Within r2SCAN, Li3Pd4Pb (space group Cmmm) is found to have a theoretical band-gap energy of 0.0 eV.

Within G0W0 with spin-orbit coupling, Sr2YSbO6 (space group R-3, no. 148) is found to have a theoretical band-gap energy of 6.5 eV.

SrMg2Ga2 (space group I4/mmm, no. 139) was studied in PBEsol, where its theoretical band-gap energy equals 0.0 eV.

Within HSE06+D3, 4H-SnSe2 is found to have a theoretical band-gap energy of 0.9 eV. In experiments on SnSe2 (P-3m1), the band gap is 1.2 eV (300 K, optical absorption).

MgAuSb (space group P63/mmc, no. 194) was studied in PBE, where its theoretical band-gap energy equals 0.0 eV.

TaWO5(ClO2) (space group P-1) was studied in r2SCAN, where its theoretical band-gap energy equals 2.0 eV.

TiAlSi (space group Cmcm, no. 63) was studied in r2SCAN, where its theoretical band-gap energy equals 0.0 eV.

Within DD-r2SCANH with spin-orbit coupling, MoTe2 (space group R3m, no. 160) is found to have a theoretical band-gap energy of 0.9 eV. When MoTe2 (2H, P63/mmc) is measured, the band gap is 0.88 eV (300 K, infrared measurement at ambient conditions).

Rh2Si3Te3 (space group R-3, no. 148) was studied in HSE06, where its theoretical band-gap energy equals 0.9 eV.

Cs2SrSnBr6 (space group I4/m, no. 87) was studied in HSE06, where its theoretical band-gap energy equals 4.0 eV.

Li4MoO5 (space group P-1, no. 2) was studied in r2SCAN, where its theoretical band-gap energy equals 3.1 eV.

Within DD-RSH-CAM with spin-orbit coupling, Na2TlBO3 (space group Pmmn) is found to have a theoretical band-gap energy of 4.8 eV.

PdZrSe2S2 (space group R-3m, no. 166) (no spin) was studied in r2SCAN+rVV10, where its theoretical band-gap energy equals 0.3 eV.

Within DD-RSH-CAM with spin-orbit coupling, ZnIBr3 (space group Fddd, no. 70) is found to have a theoretical band-gap energy of 3.2 eV.

NaZnCrO4(OH) (space group P212121, no. 19) was studied in r2SCAN+rVV10, where its theoretical band-gap energy equals 2.1 eV.

CaHgB4O8 (space group P-1, no. 2) was studied in DD-r2SCANH with spin-orbit coupling, where its theoretical band-gap energy equals 7.3 eV.

Within r2SCAN, ZrCoSi (space group Pnma, no. 62) is found to have a theoretical band-gap energy of 0.0 eV.

Within HSE06, BiRhTe (space group P213) is found to have a theoretical band-gap energy of 0.4 eV.

Within HSE06, Rb3YF6 (space group I4/mmm, no. 139) is found to have a theoretical band-gap energy of 7.0 eV.

Within HSE06, CuAlSbCl (space group Pmm2, no. 25) is found to have a theoretical band-gap energy of 0.0 eV.

HgICl (space group I-4m2) was studied in HSE06+D3, where its theoretical band-gap energy equals 3.0 eV.

Rb6Cd8O11 (space group C2/c, no. 15) was studied in HSE06, where its theoretical band-gap energy equals 2.1 eV.

Within r2SCAN, Zr2Be2SiB (space group Pmmn, no. 59) is found to have a theoretical band-gap energy of 0.0 eV.

Within r2SCAN, CaN2 (space group C2/c) is found to have a theoretical band-gap energy of 0.0 eV.

Within r2SCAN, CuTlInGa3 (space group P4/nmm) is found to have a theoretical band-gap energy of 0.0 eV.

K2AlBiH2 (space group Imm2, no. 44) was studied in G0W0 with spin-orbit coupling, where its theoretical band-gap energy equals 2.0 eV.

Within r2SCAN+rVV10, LaAc2In (space group P4/mmm, no. 123) is found to have a theoretical band-gap energy of 0.0 eV.

Within r2SCAN, Y3NiPt (space group R3) is found to have a theoretical band-gap energy of 0.0 eV.

Within HSE06, Tl2MoO4 (space group Pna21, no. 33) is found to have a theoretical band-gap energy of 4.0 eV.

LaPtH3 (space group I4/mcm, no. 140) was studied in r2SCAN, where its theoretical band-gap energy equals 0.0 eV.

Within HSE06, K2HgSnTe4 (space group I-42m, no. 121) is found to have a theoretical band-gap energy of 1.1 eV.

Within r2SCAN, LiZnP (space group P4/nmm, no. 129) is found to have a theoretical band-gap energy of 1.4 eV. Measurements on LiZnP (F-43m) find a band gap of 2.04 eV (optical measurement at room temperature).